We ran DFT-PBEsol on Hf3W3Zr2C4 (space group P3m1) (+3.6% biaxial strain in the (0001) plane) and found that its D(E) averaged from about 0.4 eV below to about 0.4 eV above EF is 0.703 states/eV per atom, its total energy per atom referenced to zero strain is 39.29 meV atom⁻¹ and its direction-averaged in-plane stress σip (positive for tension) is 11.70 GPa.
We ran PBE+U on K2Fe6O7 (space group Pnnm) and found that its formation energy is -1.48 eV per atom.
When TaWCo6 (space group P4/mmm) is calculated with DFT (r2SCAN), the average volume per atom is 11.5 Å³ per atom.
When κ-Al2O3 (biaxial ε∥ = +1%, (001) plane) is calculated with PET-OMat-S+D3(BJ) (machine-learned potential), the total energy per atom referenced to zero strain is 2.564 meV atom⁻¹ and the direction-averaged in-plane stress σip (positive for tension) is 4.460 GPa.
When LaBiAl2O6 (space group P42/mcm) is calculated with HSE06@PBE, the calculated energy gap is 4.23 eV.
When RuFe2Ni (space group P4/mmm) (+2% uniaxial strain along [001]) is calculated with DFT-PBEsol, the ⟨ε⊥⟩ is -0.678 %.
When AlInO3 (space group R-3c) (+2% biaxial strain parallel to (0001), zero out-of-plane strain) is calculated with DFT-PBE, the calculated min. direct gap is 1.664 eV.
We ran PET-OMat-S+D3(BJ) (machine-learned potential) on zinc-blende InAs (space group F-43m) (-0.75% uniaxial strain along [111]) (remark: without LO-TO splitting) and found that its highest phonon wavenumber at q = 0 (without LO–TO splitting) is 211 1/cm. As measured, unstrained InAs (zinc blende, F-43m) has a highest zone-centre phonon of 217.3 cm⁻¹ (300 K, Raman).
We ran MACE-MPA-0 (machine-learned potential) on HfZrGe2S8 (space group P2) and found that its formation energy is -0.76 eV per atom.
When In4Ga2P3As3 (space group Cm) (ε_[001] = -0.75%, uniaxial) is calculated with HSE06@PBE, the calculated energy gap is 0.96 eV.
When LiMnSn2F11 (space group C2/m) is calculated with PBE+U, the formation energy is -2.89 eV per atom.
We ran MACE-MPA-0+D3(BJ) (machine-learned potential) on Mo2SSe2Te (space group P3m1) (+6.75% shear strain between [11-20] and [0001]) and found that its lowest optical phonon frequency at Γ (imaginary shown as negative) is 10.19 1/cm.